First-principles data

HSEsol run on Pt2S3Se (P3m1) finished: theoretical VBM–CBM gap = 0.46 eV
DFT (PBEsol) run on ordered W0.75Mo0.25O3 (P4mm), +0.75% biaxial strain in the (001) plane finished: mean atomic volume = 14.1 Å3/atom
DFT (PBEsol) run on calcium lead oxide Ca2PbO4 (Pbam) finished: mean atomic volume = 13.7 Å3/atom; vs expt.: volume 13.73 Å³/atom (diffraction)
DFT (PBE) run on Ir-Rh-Al compound IrRh2Al3 (Cmmm) finished: average DOS within approximately ±0.2 eV of the Fermi level = 0.303 states/eV per atom, unscreened plasma energy averaged over polarisation directions = 4.550 eV, ⟨ρλ⟩ (orientational average) = 18.33 10⁻¹⁶ Ω m²
DFT (PBE) run on hafnium tungsten oxide HfWO5 (I4mm) (remark: without LO-TO splitting) finished: top zone-centre optical mode = 1009 1/cm
DFT (PBE) run on cesium oxide Cs2O (R-3m), +3% uniaxial strain along [1-100], other dimensions held finished: ΔE vs. the undeformed cell = 1.610 meV atom⁻¹, longitudinal stress in uniaxial tension (+) or compression (−) = 0.498 GPa
DFT (PBEsol) run on iron bromide FeBr2, atomically thin sheet finished: a-axis lattice constant = 3.623 Å, mean nearest-neighbour distance = 2.572 Å, thickness d from the bottommost to the topmost atom = 2.992 Å, shortest Fe–neighbor distance in the first coordination shell = 2.572 Å, distance from Fe to its farthest first-shell neighbor = 2.572 Å
DFT (PBE) run on ZrV3C4 (R-3m) finished: ΔE_f = -0.52 eV/atom
PET-MAD-S 1.6 (machine-learned potential) run on zinc tin nitride ZnSnN2 (R3m) finished: mean atomic volume = 13.6 Å3/atom
r2SCAN meta-GGA run on lead hafnium titanium oxide Pb2HfTiO6 (P4mm) (remark: doubtful: it includes the strain energy of another functional's geometry) finished: ΔE_f = -2.64 eV/atom
MACE-MPA-0 (machine-learned potential) run on MnNa4N2S (P4/mmm) (remark: without LO-TO splitting) finished: top zone-centre optical mode = 509 1/cm
DFT (PBEsol) run on TlPO3 (P-42_1c) finished: mean atomic volume = 15.9 Å3/atom
DFT (PBE) run on V-Rh-Al compound VRhAl (P-62m) finished: mean atomic volume = 14.1 Å3/atom
SCAN run on tantalum titanium nitride Ta5TiN3 (Cm) finished: average DOS within approximately ±0.2 eV of the Fermi level = 0.295 states/eV per atom
PBE+D3(BJ) run on ZnBa3P2S (P4/mmm), at 1.5 GPa finished: mean atomic volume = 31.4 Å3/atom
PBE+D3(BJ) run on hafnium platinum sulfide HfPtS4 (P2/m), -0.75% biaxial strain in the (100) plane finished: CBM effective mass = 0.42 m₀